[PET-MAD-S 1.6 (machine-learned potential)] NiPtCu8 [P4/m], (001) in-plane biaxial strain of -0.8%: volume per atom = 11.7 Å3/atom
[MACE-MPA-0 (machine-learned potential)] Y3C2 [P-3m1]: volume per atom = 21.3 Å3/atom
[DFT-PBEsol] Ge2C3 [I-4m2]: volume per atom = 10.6 Å3/atom
[DFT-r2SCAN] ordered Ge0.25Sn0.125Si0.625 [Cm]: volume per atom = 23.7 Å3/atom
[r2SCAN+rVV10] WTaS3Se [P3m1]: volume per atom = 19.4 Å3/atom
[PET-OMAD-S (machine-learned potential)] ordered Sc0.25In0.25Ga0.5N [R-3m]: volume per atom = 10.6 Å3/atom
[DFT-r2SCAN] Li3PSe4 [I-42m]: volume per atom = 23.0 Å3/atom
[DFT-r2SCAN] Ti3VC2Sb2 [P3m1]: volume per atom = 14.5 Å3/atom
[PET-OMat-S (machine-learned potential)] PdAuIn2 [P-3m1], (0001) in-plane biaxial strain of +1.5%: volume per atom = 22.6 Å3/atom
[HISS+SOC] Cu2CdGeS2Se2 [C2]: volume per atom = 21.4 Å3/atom
[DFT-HSE06] Ca2AgAuO4 [C2/m]: volume per atom = 13.8 Å3/atom
[DFT-r2SCAN] SnSi2Ge3 [I-4m2], +2% uniaxial strain along [001]: volume per atom = 23.8 Å3/atom
[DFT-PBEsol] MgHgS2 [R-3m]: volume per atom = 23.9 Å3/atom
[SevenNet-0 (machine-learned potential)] Mg2CoSn [P63/mmc]: volume per atom = 18.2 Å3/atom
[DFT-r2SCAN] Cu3TaS2Te2 [Cmm2], at 4 GPa: volume per atom = 21.6 Å3/atom
[DFT-HSE06] FeSbO4 [Cmmm]: volume per atom = 11.1 Å3/atom
[DFT-PBEsol] ReNi5 [Cmmm]: volume per atom = 11.0 Å3/atom
[DFT (LDA)] CsTaAs2 [I-42d]: volume per atom = 35.5 Å3/atom
[MACE-MPA-0 (machine-learned potential)] SrMg2Sn2 [I4/mmm], +1.2% uniaxial strain parallel to [110]: volume per atom = 28.4 Å3/atom
[DFT-PBEsol] Ru2Mo3N5 [P-6m2]: volume per atom = 10.0 Å3/atom
[DFT-PBEsol] Ta3Ni2 [I4/mmm] (remark: doubtful: it relaxed to a cell whose proportions differ from the given one's by over 8%): volume per atom = 14.8 Å3/atom
[DFT-PBEsol] HfZrSi [Ima2]: volume per atom = 18.5 Å3/atom
[DFT-PBEsol] RuB [P6_3/mmc]: volume per atom = 10.0 Å3/atom
[MACE-MPA-0 (machine-learned potential)] K2HfNbO6 [Fm-3m]: volume per atom = 13.9 Å3/atom
[DFT-r2SCAN] InAl2PAs2 [Imm2], at 1 gigapascals: volume per atom = 23.4 Å3/atom
[DFT-HSE06] τ-MnAl, -1% uniaxial strain parallel to [100] (remark: doubtful): volume per atom = 15.1 Å3/atom
[HSE06+D3] ordered InTeBr0.5I0.5 [Cm]: volume per atom = 39.5 Å3/atom
[HSEsol] ordered ZnS0.25Se0.25Te0.5 [Cm]: volume per atom = 24.3 Å3/atom
[DFT-r2SCAN] Ti2PtPdGa2 [P-6m2], at 8 gigapascals: volume per atom = 14.5 Å3/atom
[DFT-r2SCAN] Cu2ZnSiSeSTe2 [Cm]: volume per atom = 22.9 Å3/atom
[BEEF-vdW] ZrTiOSe [P-6m2]: volume per atom = 15.1 Å3/atom
[DFT-PBEsol] SrB2S4 [Cccm]: volume per atom = 18.9 Å3/atom [experiment: SrB2S4 (R-3): volume 21.93 Å³/atom (diffraction)]